Formula, Symmetry, Functional, Volume per atom [Å³/atom], experimental value
AuRbO, "I4/mmm, No. 139", r²SCAN+rVV10, 23.3, -
HgCsF₃, "P4/mmm, No. 123", r2SCAN, 19.4, HgCsF3 (Pm-3m): volume 19.09 Å³/atom (diffraction)
Na₂AcCmTe₄, "I4̄m2, No. 119", r2SCAN, 35.1, -
BeCN₂, "P3₂21, No. 154", r²SCAN+rVV10, 8.5, -
CoCr₃Sr₂As₄, "C2/m, No. 12", r2SCAN, 22.3, -
Pt₄Ac₃Ge₄, "C2/m, No. 12", r2SCAN, 22.8, -
KAlSi3O8, Cm, r²SCAN0, 13.8, -
Al₂Ba₃O₅Br₂, "I4/mmm, No. 139", r²SCAN0, 17.9, -
V₂LiCl₆, "P312, No. 149", r²SCAN+U+rVV10, 21.5, -
antiperovskite Sr₃GeO, "Pnma, No. 62", PBE, 26.3, volume 25.73 Å³/atom (diffraction)
BeLiKF₄, "P6₃, No. 173", r²SCAN0, 13.2, -
Li2MgGeSe4, I-42m, HSEsol, 23.5, -
Ru₂RaO₆, "Fd3̄m, No. 227", r2SCAN, 14.1, -
Zr2CH2, P-3m1, PBE, 10.7, -
Na3BiZnS4, R3m, r²SCAN+rVV10, 21.6, -
TiZr₂Te₂, "I4/mmm, No. 139", r²SCAN+D4, 25.1, -